First-principles data

Compound, Space group, Case, measured, Theory, Remark, Result
Br3 V1, -, sheet, -, DFT (PBEsol), -, calculated band gap 0.0 eV
CdSe, P63/mmc, -, "CdSe (wurtzite, P63mc): bulk modulus 53 GPa", PBE+D3(BJ), -, bulk modulus 68 GPa
TiMoSi4, P21/m, -, -, WC, -, density of states within about 0.4 eV of the Fermi level 0.441 states/eV per atom
cubic BaTiO3, Pm-3m, -, -, DFT (PBEsol), doubtful, hole mass (harmonic mean over directions) 1.145 m_e
AuAg2In3, Amm2, -1% uniaxial strain along [100], -, SevenNet-0 (machine-learned potential), -, volume 22 Å³/atom
tetragonal As2 Cr2 Sr1, "I4/mmm, tetragonal", +2.4% uniaxial strain along [001], "unstrained As2 Cr2 Sr1 (I4/mmm): ordered moment 1.9 μB (polycrystal, for Cr, 12 K, neutron powder diffraction)", DFT (r2SCAN), doubtful: it relaxed to a cell whose proportions differ from the given one's by over 8%, "density of states within about 0.2 eV of the Fermi level 0.684 states/eV per atom; largest spin moment on one atom 3.404 μB; energy relative to the unstrained cell 0.348 meV/atom; uniaxial stress, positive in tension 0.157 GPa"
trigonal Ag1 Cl2 Cu1, "P3m1, trigonal", +2.4% biaxial strain in the (0001) plane, -, DFT (r2SCAN), -, hole mass (harmonic mean over directions) 1.182 m_e
orthorhombic ordered Zr₀.₅Ti₀.₅O₂, "Cmmm, orthorhombic", -2.4% biaxial strain in the (100) plane, -, SevenNet-0+D3(BJ) (machine-learned potential), -, "energy relative to the unstrained cell 20.98 meV/atom; mean in-plane stress, positive in tension -12.41 GPa"
KMn4O8, C2/m, -, -, PBE+U, -, magnetic moment 1.0 μB/atom
Zn2GaAl3O8, Cm, +3% uniaxial strain along [010], -, DFT-LDA, -, electron effective mass 0.30 m_e
cubic Ag1 Cu2 Sn1, "Fm3̄m, cubic", +1.5% biaxial strain in the (111) plane, -, DFT (PBE), -, volume 17 Å³/atom
tetragonal Cr2 Mo1 N2 Nb1, "P4mm, tetragonal", -, -, DFT (r2SCAN), -, calculated band gap 0.0 eV
hexagonal N3 Nb2 Ru1, "P6̄2m, hexagonal", -, -, DFT (PBE), -, calculated band gap 0.0 eV
hexagonal Co6 Mo1 Nb1, "P6̄m2, hexagonal", -, -, DFT (r2SCAN), -, density of states within about 0.2 eV of the Fermi level 0.509 states/eV per atom; spin polarisation near the Fermi level -18.33 %; largest spin moment on one atom 0.776 μB
monoclinic ordered Mg₀.₅Zn₀.₅I₂, "P2/m, monoclinic", -, -, PBE+D3(BJ), -, volume 32 Å³/atom
tetragonal Al2 Bi1 La1 O6, "I4̄2m, tetragonal", -1% uniaxial strain along [001], -, SevenNet-0 (machine-learned potential), -, volume 11 Å³/atom
rhombohedral ordered Ge₀.₂₅Si₀.₇₅, "R3m, rhombohedral", -2.4% uniaxial strain along [0001], -, Tersoff (force field), -, "energy relative to the unstrained cell 6.213 meV/atom; uniaxial stress, positive in tension -4.024 GPa"
CdZnSn2O6, R3, +0.75% biaxial strain in the (10-10) plane, -, DFT-LDA, -, electron effective mass 0.19 m_e
orthorhombic Ge1 O4 Zr1, "Cmmm, orthorhombic", -, -, DFT (r2SCAN), -, hole mass (harmonic mean over directions) 1.695 m_e
CoSi, Fm-3m, -, -, DFT (PBE), -, volume 13 Å³/atom
rhombohedral Bi1 Fe2 O6 Ti1, "R3, rhombohedral", -1% biaxial strain in the (11-20) plane, -, DFT (PBEsol), -, volume 11 Å³/atom
trigonal As1 Bi1 Ca1 Sn2, "P3m1, trigonal", -, -, PW91, doubtful: it includes the strain energy of another functional's geometry, formation energy -0.2 eV/atom
lithium formate monohydrate (LiCH₃O₃), -, -1.5% biaxial strain in the (001) plane, -, r²SCAN+rVV10, -, calculated smallest direct gap 5.803 eV
Ir2NiCoAl4, Cmmm, -, -, SevenNet-0 (machine-learned potential), -, shear modulus (Hill average) 39.61 GPa; Young's modulus (Hill average) 111.8 GPa
trigonal S3 Se1 V1 W1, "P3m1, trigonal", on the lattice of TaWS3Se, -, PBE+D3(BJ), -, density of states within about 0.2 eV of the Fermi level 0.329 states/eV per atom; spin polarisation near the Fermi level -54.51 %; largest spin moment on one atom 0.755 μB
rock-salt SrTe, Fm-3m, -0.8% biaxial strain in the (001) plane, -, DFT (PBEsol), -, "hole mass (harmonic mean over directions) 0.324 m_e; energy relative to the unstrained cell 1.387 meV/atom; mean in-plane stress, positive in tension -0.806 GPa"
monoclinic O5 Sb1 Ta1, "P2/m, monoclinic", +1.2% biaxial strain in the (001) plane, -, DFT (PBEsol), -, "hole mass (harmonic mean over directions) 1.620 m_e; energy relative to the unstrained cell 4.747 meV/atom; mean in-plane stress, positive in tension 5.493 GPa"
trigonal Co2 Ir1, "P3̄m1, trigonal", -2.4% uniaxial strain along [0001], -, DFT (PBEsol), not the ground state, mean transverse strain 0.487 %
cubic Co1 Ni2 Ru1, "F4̄3m, cubic", -, -, DFT (PBEsol), -, formation energy 0.3 eV/atom
rhombohedral ordered Ge₀.₅Si₀.₅N, "R3m, rhombohedral", -2% biaxial strain in the (0001) plane, -, MACE-MPA-0+D3(BJ) (machine-learned potential), -, "energy relative to the unstrained cell 10.29 meV/atom; mean in-plane stress, positive in tension -6.322 GPa"
cubic Cu2 O1, "Pn3̄m, cubic", -, "highest zone-centre phonon 605 cm⁻¹ (cuprite, single crystal, infrared reflectance with Kramers-Kronig transformation)", DFT (PBE), without LO-TO splitting, highest zone-center phonon 619 cm-1
rhombohedral ordered Mg₀.₂Zn₀.₈O, "R3m, rhombohedral", -, -, MACE-MPA-0+D3(BJ) (machine-learned potential), -, shear modulus (Hill average) 41.49 GPa; Young's modulus (Hill average) 112.9 GPa; elastic constant C11 211.5 GPa; elastic constant C12 107.1 GPa; elastic constant C13 90.16 GPa; elastic constant C33 222.7 GPa